DFT results

HfTiS6, sheet, -1% biaxial strain in its plane / DFT-HSE06 / computed smallest direct gap 1.397 eV
strontium aluminum niobate (P4/mmm) / DFT-HSE06 / computed smallest direct gap 2.255 eV
Cs2LiInCl4 (P4mm), lattice fixed to that of Cs2LiAgCl4 / DFT-PBEsol / computed smallest direct gap 2.430 eV
Al3As2Sb (P3m1), lattice fixed to that of Ga3As2Sb / DFT-PBEsol / computed smallest direct gap 0.711 eV
ordered Mg0.5Zn0.5O (Pmc2_1), [001]–[100] shear strain: +4.5% / HSE06@PBE / computed smallest direct gap 3.796 eV; vs experiment: Mg0.5Zn0.5O (alloy, P63mc): band gap 4.5 eV (film)
MgGeO3 (R32), +1.6% biaxial strain in the (11-20) plane, other dimensions held / DFT-PBE / computed smallest direct gap 2.511 eV; vs experiment: unstrained MgGeO3 (Pbca): optical gap 5.68 eV (polycrystal, 295 K, diffuse reflectance)
paraelectric lithium niobate, under 12 GPa / HSE06@PBE / computed smallest direct gap 4.760 eV; vs experiment: LiNbO3 (R3c) at ambient pressure: smallest direct gap 3.9 eV (single crystal, 298 K, direct transition)
KScTi2O6 (Amm2) / DFT-PBE / computed smallest direct gap 3.115 eV